Simulation summary

Formula  Space group  Case  Method  Result  lab value
In<sub>2</sub>GaAl<sub>2</sub>Sb<sub>5</sub>  R3m, No. 160  -  HISS  V/N 31.0 Å³ per atom  -
MgAgAl  Cmcm, No. 63  -  PET-OMAD-S (machine-learned potential)  compression modulus 70 GPa  -
YVO4  I41/amd  +1% uniaxial strain along [001]  DFT-PBEsol  softest optical mode frequency at q = 0 (negative if unstable) 90.35 cm^-1; κ<sub>l</sub>,avg (300 K) 7.178 W m-1 K-1; 300 K lattice thermal conductivity (LTC) transverse to the c axis 6.321 W m-1 K-1; c-axis lattice thermal conductivity at 300 K 8.893 W m-1 K-1; κ<sub>l</sub>,avg (300 K, no isotope scattering) 7.186 W m-1 K-1  YVO4 (I41/amd): thermal conductivity 9.5 W/(m K) (single crystal, along c, undoped, approximate literature average); unstrained YVO4 (I41/amd): thermal conductivity 8.9 W/(m K) (in the basal plane, 295 K, quasi-one-dimensional flash method)
In<sub>3</sub>GaP<sub>4</sub>  P-43m, No. 215  -  DFT (r2SCAN)  V/N 24.3 Å³ per atom  -